Simulation summary

At the DFT-HSE06 level, Ag1 Te1 (space group Pbca, no. 61) shows a theoretical band gap of 0.98 eV. When Ag1 Te1 (orthorhombic, Pnma) is measured, the band gap is 0.73 eV. According to DFT-HSE06, H2 Mg3 O10 S2 (space group P43212, no. 96) has a theoretical band gap of 7.77 eV. According to DFT-HSE06, CuBS2 (space group Pna21) has a theoretical band gap of 3.30 eV. When CuBS2 (I-42d) is measured, the band gap is 3.61 eV (powder, UV-Vis diffuse reflectance). According to DFT-HSE06, Cd3 Mg1 Te4 (space group P-43m, no. 215) has a theoretical band gap of 1.99 eV. At the DD-r2SCANH with spin-orbit coupling level, F6 Ge1 Hg1 (space group R-3, no. 148) shows a theoretical band gap of 7.68 eV. At the DFT-HSE06 level, Ga2 H6 Sr1 (space group Pa-3, no. 205) shows a theoretical band gap of 4.19 eV. At the DFT-HSE06 level, Ag3 As4 Cs1 Hg2 Se12 Sn1 (space group P1, no. 1) shows a theoretical band gap of 1.45 eV. At the DFT-r2SCAN level, Lu4Cu3ZnSn4 (space group P3m1) shows a theoretical band gap of 0.00 eV. At the DFT-r2SCAN level, Ga3 In2 N1 O6 (space group P63mc, no. 186) shows a theoretical band gap of 1.60 eV. According to DFT-r2SCAN, PoO2 (space group Fm-3m) has a theoretical band gap of 1.93 eV. According to DFT-HSE06, Ruddlesden-Popper Sr2TiO4 (space group I4/mmm) has a theoretical band gap of 3.52 eV. In experiments on it, the band gap is 3.52 eV (powder, 295 K, diffuse reflectance). According to r2SCAN+rVV10, Be1 Li2 Sn1 Te4 (space group I-42m, no. 121) has a theoretical band gap of 0.71 eV.